Computed values

Calculations on GaSSe in P1, #1 with r²SCAN (remark: without LO-TO splitting) yield a maximum zone-center phonon frequency (no LO-TO splitting) of 402 cm^-1. Calculations on I3N3W2 in Pm, #6 (on the lattice of U2N3I3) with rVV10 yield an average nearest-neighbor distance ⟨dNN⟩ of 2.188 Å and a mean distance between the W site and its first-shell neighbors of 2.143 Å. With SOGGA, we obtain for Ag12CuIn3 in P4/mmm, #123 a formation energy per atom of -0.04 eV atom⁻¹. Calculations on Co4Ge2Nb3Si2 in Immm, #71 with MACE-MPA-0 (machine-learned potential) yield an incompressibility of 222 GPa. Calculations on zinc-blende cadmium(II) selenide in F-43m, #216 with r2SCAN+D3(BJ) yield a formation energy per atom of -0.73 eV atom⁻¹. Experiment gives CdSe (P63mc) a formation enthalpy of -140 kJ/mol (298 K, thermochemical tables). Calculations on AgAlRu3W3 in Pmm2, #25 with TM yield an average volume per atom of 15.0 Å^3/atom. Calculations on L10 CoNi (started as Cmmm) with MS1 yield a density of electronic states g(E) within roughly 0.2 eV on either side of the Fermi level of 0.674 states/eV per atom, an average electron speed at the Fermi level of 4.578 10⁵ m/s, a degree of spin polarisation around EF of -56.24 %, a maximum site-projected spin moment of 1.907 μB and an energy relative to the P4/mmm phase of -2.07 meV/atom. As measured, CoNi (alloy, Fm-3m) has an ordered moment of 1.8 μB (for Co, neutron diffuse scattering). Calculations on C27H22N2O in P-1, #2 (at 3 GPa) with rVV10 yield an average volume per atom of 7.8 Å^3/atom. Experimentally, C27H22N2O (P-1) at ambient pressure has a volume of 9.21 Å³/atom (110 K, diffraction). Calculations on Sc2Si4O11 in P-1 (-0.8% uniaxial strain along [100]) with HSE06+D3(BJ) yield a calculated direct band gap of 5.977 eV. With r²SCAN, we obtain for Co3Nb2Ru in R-3m, #166 (+3% biaxial strain in the (0001) plane) a unit-cell edge length a of 4.911 Å, a unit-cell edge length c of 11.74 Å, a mass density of 9.418 g/cm^3, an average nearest-neighbor distance ⟨dNN⟩ of 2.555 Å, a minimum distance from Nb to its nearest neighbors of 2.833 Å and a first-shell Nb bond distance (max.) of 3.004 Å. With r2SCAN+D3(BJ), we obtain for C12H12Br4CuN2 in P-1, #2 (at 4 GPa) a unit-cell edge length a of 6.107 Å, a length of lattice vector b of 7.352 Å, a unit-cell edge length c of 7.869 Å, a mass density of 2.949 g/cm^3, an average nearest-neighbor distance ⟨dNN⟩ of 1.302 Å and a minimum distance from Cu to its nearest neighbors of 2.377 Å. Experiment gives C12H12Br4CuN2 (P-1) a = 6.244, b = 7.459, c = 9.59 Å (single crystal, 120 K, single-crystal X-ray diffraction, on the paper's own axes). With r²SCAN, we obtain for MoPd4 in I4/m, #87 (+2% biaxial strain in the (001) plane) a density of electronic states g(E) within roughly 0.2 eV on either side of the Fermi level of 0.777 states/eV per atom, a strain-induced change in total energy of 7.536 meV/atom and an average in-plane normal stress (+ tensile, − compressive) of 3.939 GPa. With rMS-RPBEl, we obtain for Co2FePd in P3m1, #156 (remark: doubtful: it includes the strain energy of another functional's geometry) a formation energy per atom of 0.07 eV atom⁻¹. Calculations on tungsten(IV) oxide in I4_1/a, #88 with HSE yield a calculated band gap of 0.00 eV. Calculations on Mg3MnO4 in Pmmm, #47 (-1.6% biaxial strain in the (010) plane) with HSE yield a maximum site-projected spin moment of 4.352 μB. Calculations on CoGaRuTa in F-43m, #216 (+1% biaxial strain in the (111) plane) with r²SCAN yield an average in-plane normal stress (+ tensile, − compressive) of 4.151 GPa. Calculations on AlCrF6 in R-3, #148 with WC yield a maximum site-projected spin moment of 2.697 μB, a magneto-crystalline anisotropy energy per atom (positive values indicate an easy axis) of -0.002 meV/atom, a Ku of -0.023 MJ/m³ and an orbital moment of the most magnetic element of -0.045 μB. Calculations on Mo2S8TaZr in Pmm2, #25 (+1% biaxial strain in the (010) plane) with r2SCAN+rVV10 yield an average volume per atom of 19.8 Å^3/atom. Calculations on NiPdPt5Si2 in I-4m2, #119 (+1% biaxial strain in the (001) plane) with rMS-RPBEl yield a calculated band gap of 0.00 eV. With r2SCAN+D3(BJ), we obtain for S6Se2VW3 in P3m1, #156 (at 1 GPa) a magnetization M of 0.08 μB/atom. Calculations on AlNb2O8V in Cm, #8 (spins alternating (001) planes) with HSE yield a calculated band gap of 2.73 eV. With GAM, we obtain for Cd3MgSeTe3 in Amm2, #38 (remark: doubtful: it includes the strain energy of another functional's geometry) a formation energy per atom of -0.41 eV atom⁻¹. Calculations on MnFeCoNi in Pmmm with PET-OMat-S (machine-learned potential) yield an average volume per atom of 10.8 Å^3/atom. Calculations on full-Heusler MnNi2Sb with r²SCAN yield a density of electronic states g(E) within roughly 0.2 eV on either side of the Fermi level of 0.491 states/eV per atom, an average electron speed at the Fermi level of 4.840 10⁵ m/s, a degree of spin polarisation around EF of -14.59 %, an arithmetic mean of the Voigt and Reuss shear moduli of 30.35 GPa, a Young's modulus E in the Hill approximation of 85.24 GPa and an elastic constant C11 of 155.5 GPa. With SCAN0, we obtain for C4H7BrClNS2 in Cc a calculated band gap of 4.47 eV. Calculations on NiPd2Sn4 in R-3m, #166 (+4.5% uniaxial strain along [1-100], other dimensions held) with HISS yield a calculated band gap of 0.00 eV. Calculations on C4Cl6Ge2O4Ru in P2_1/c, #14 (at 3 GPa) with HSE06+D3 yield a calculated band gap of 4.32 eV. Calculations on BCa2FO3 in R-3c, #167 with HSE yield a formation energy per atom of -3.08 eV atom⁻¹. With r²SCAN, we obtain for CrSn4C5 in P3m1 a power reflection coefficient at 589 nm of 29.73 %, a real refractive index (589 nm) of 3.285, an extinction coefficient κ (λ = 589 nm) of 0.581, a real refractive index (193 nm) of 2.306 and an extinction coefficient κ (λ = 193 nm) of 2.159. Calculations on Au4Ti in I4/m, #87 with GGA-PBEsol (remark: doubtful: the average over energy may be far from the value at the Fermi level itself, and can even change the other way) yield a density of electronic states g(E) within roughly 0.2 eV on either side of the Fermi level of 0.685 states/eV per atom. With HSE, we obtain for La2FeCoO6 in R-3 (-2.25% uniaxial strain along [0001]) a calculated band gap of 2.92 eV. With r²SCAN, we obtain for Ta3Nb2Fe in Cmmm (spins alternating (110) planes) an average volume per atom of 16.9 Å^3/atom.